Calculated properties

Within r2SCAN+D3(BJ), rhombohedral AlGaSe2Te (R3m, rhombohedral) is found to have a density of 5.108 g/cm³, an avg. NN distance rNN of 2.507 Å, a lattice parameter a of 3.843 Å, a cell length c of 29.15 Å and a mean distance d_avg of the 6 nearest atoms from the Al site of 2.659 Å.
Within r²SCAN, monoclinic Ba4I2OPt (P2/m, monoclinic) is found to have a density of 5.973 g/cm³, an avg. NN distance rNN of 2.991 Å, a lattice parameter a of 7.404 Å, a lattice parameter b of 4.538 Å, a cell length c of 8.729 Å and a cell angle beta (conventional cell) of 106.0 deg.
orthorhombic Ag4Au5Pd (Cmmm, orthorhombic) was studied in r²SCAN (remark: doubtful: two programs disagree under PBEsol), where its density equals 14.79 g/cm³.
Within r²SCAN, rhombohedral H6IrZn (R-3, rhombohedral) is found to have a density of 7.176 g/cm³, an avg. NN distance rNN of 1.685 Å, a lattice parameter a of 4.591 Å, a cell length c of 10.03 Å and a mean distance d_avg of the 2 nearest atoms from the H site of 1.742 Å.
Within GGA-PBEsol, tetragonal Mn4Ni (I4/m, tetragonal) is found to have a density of 8.973 g/cm³, an avg. NN distance rNN of 2.399 Å, a lattice parameter a of 5.417 Å, a cell length c of 3.511 Å and a mean distance d_avg of the 8 nearest atoms from the Mn site of 2.427 Å.
Sr3V2Se7 (I4/mmm) was studied in r²SCAN, where its density equals 4.956 g/cm³, its avg. NN distance rNN equals 2.657 Å, its lattice parameter a equals 4.776 Å, its cell length c equals 26.95 Å and its mean distance d_avg of the 5 nearest atoms from the V site equals 2.430 Å.
TiN (I4/mmm) was studied in r²SCAN, where its density equals 5.394 g/cm³, its avg. NN distance rNN equals 2.119 Å, its lattice parameter a equals 2.998 Å, its cell length c equals 4.237 Å and its mean distance d_avg of the 6 nearest atoms from the Ti site equals 2.120 Å. In the lab, TiN (cubic, Fm-3m) shows a density of 5.4 g/cm³ (293 K).
Gd2S3-type O3Y2 was studied in r²SCAN, where its density equals 5.855 g/cm³, its avg. NN distance rNN equals 2.266 Å, its lattice parameter a equals 5.977 Å, its lattice parameter b equals 3.316 Å, its cell length c equals 12.93 Å and its shortest distance between yttrium and a neighbouring atom equals 2.226 Å. Experiment gives O3Y2 (cubic, Ia-3) a density of 5.03 g/cm³ (theoretical density).
Li2SiO3 (Cmc21) was studied in GGA-PBEsol, where its density equals 2.534 g/cm³, its avg. NN distance rNN equals 1.726 Å, its lattice parameter a equals 9.391 Å, its lattice parameter b equals 5.382 Å, its cell length c equals 4.666 Å and its mean distance d_avg of the 4 nearest atoms from the Si site equals 1.649 Å. In experiments on it, the density is 2.52 g/cm³ (298 K) and a = 9.36, b = 5.395, c = 4.675 Å (diffraction, on the paper's own axes).
tetragonal CrCuV2 (P4/mmm, tetragonal) was studied in r²SCAN, where its density equals 7.326 g/cm³, its avg. NN distance rNN equals 2.521 Å, its lattice parameter a equals 4.054 Å, its cell length c equals 2.999 Å and its mean distance d_avg of the 8 nearest atoms from the Cu site equals 2.521 Å.
Within r²SCAN, tetragonal Al4GeRhSc (P4/mmm, tetragonal) is found to have a density of 4.641 g/cm³, an avg. NN distance rNN of 2.607 Å, a lattice parameter a of 4.194 Å, a cell length c of 6.681 Å and a mean distance d_avg of the 12 nearest atoms from the Ge site of 2.918 Å.
CaLa2ZrO6 (R3) was studied in HSE, where its density equals 5.578 g/cm³, its avg. NN distance rNN equals 2.179 Å, its lattice parameter a equals 5.915 Å, its cell length c equals 14.89 Å and its mean distance d_avg of the 6 nearest atoms from the La site equals 2.459 Å.